Computed values

compound; space group; system; theory; result; experiment
Y2Pt3Pd3; Pmmm; Ag on the Pt site (AgPt) (site 3 of 3), sublattice concentration 1/12; r2SCAN; "a 4.056 angstrom; cell length b 4.104 angstrom; lattice parameter c 8.297 angstrom; average distance from the dopant site to its 12 nearest neighbors 2.923 angstrom; relative variation of the volume per atom 0.493 %"; -
orthorhombic InS; Pnnm; Zn substituting for S, 1 in 16; PBEsol; "a 3.922 angstrom; cell length b 11.43 angstrom; lattice parameter c 3.918 angstrom; average distance from the dopant site to its 3 nearest neighbors 2.729 angstrom; relative variation of the volume per atom -4.836 %"; -
HfZrO; P2/m; -; r2SCAN; "a 5.173 angstrom; cell length b 3.233 angstrom; lattice parameter c 5.601 angstrom; density ρ 10.13 g cm⁻³; mean NN distance 2.308 angstrom; average distance between Zr and its 3 nearest neighbours 2.316 angstrom"; -
MgY2Rh; P4/mmm; Cu on the Mg site (CuMg), sublattice concentration 1/8; r2SCAN; "a 3.521 angstrom; lattice parameter c 7.526 angstrom; average distance from the dopant site to its 12 nearest neighbors 3.314 angstrom; relative variation of the volume per atom -3.095 %"; -
CaZn4Ge3; P4/mmm; As on the Ge site (AsGe) (8-fold site), sublattice concentration 1/12; r2SCAN; "a 4.363 angstrom; lattice parameter c 7.877 angstrom; average distance from the dopant site to its 8 nearest neighbors 2.647 angstrom; relative variation of the volume per atom 0.726 %"; -
Ta4GaTe4Se4; F-43m; -; r2SCAN; a 10.96 angstrom; a = 10.842 Å (295 K, diffraction)
In2BAs3; P3m1; -; r2SCAN; "a 4.028 angstrom; lattice parameter c 20.09 angstrom"; -
HfWSi; Pnma; Re substituting for W, 1 in 8; r2SCAN; "a 6.908 angstrom; cell length b 3.494 angstrom; lattice parameter c 8.131 angstrom; average distance from the dopant site to its 6 nearest neighbors 2.619 angstrom; relative variation of the volume per atom -0.493 %"; -